Simulation summary

Task: estimate the DFT-PBEsol result for CoRuTa₄ in P4/mmm.
Answer: ρ 13.67 g/cm^3, avg. NN distance rNN 2.576 Å, unit cell dimension a 4.222 Å, lattice constant c 6.025 Å and average Ta-site bond length (9 nearest neighbors) 2.804 Å

Q: What does DFT-PBEsol give for SrCo₂P₂ in I4/mmm?
A: The volume per atom is 16 Å^3/atom.
Experiment gives SrCo2P2 (I4/mmm) a volume of 16.71 Å³/atom (diffraction).

Task: estimate the DFT-PBE result for Nb4AlC3 in P63/mmc (at 8 GPa).
Answer: volume per atom 13 Å^3/atom

Q: What does DFT-PBEsol give for beta-Y2Si2O7 in C2/m (+0.75% biaxial strain in the (100) plane)?
A: The longest O bond length in the first coordination shell is 1.646 Å and the lattice strain Δd/d0 of the (100) planes is -0.648 %.

Q: What does PW91 give for cubic ZrN?
A: The volume per atom is 12 Å^3/atom.
In experiments on it, the volume is 11.99 Å³/atom (diffraction).

Task: estimate the DFT-PBE result for Hg2BiBr in P3m1.
Answer: E_form -0.1 eV/atom

Q: What does DFT-PBE give for BaPbZr₂O₆ in Pmm2 (uniaxial strain ε = +1.6% along [001])?
A: The strain energy per atom is 1.507 meV/atom and the uniaxial tensile stress (negative in compression) is 1.766 GPa.

Q: What does GFN1-xTB (tight binding) give for WTiSSe₃ in P3m1?
A: The volume per atom is 18 Å^3/atom.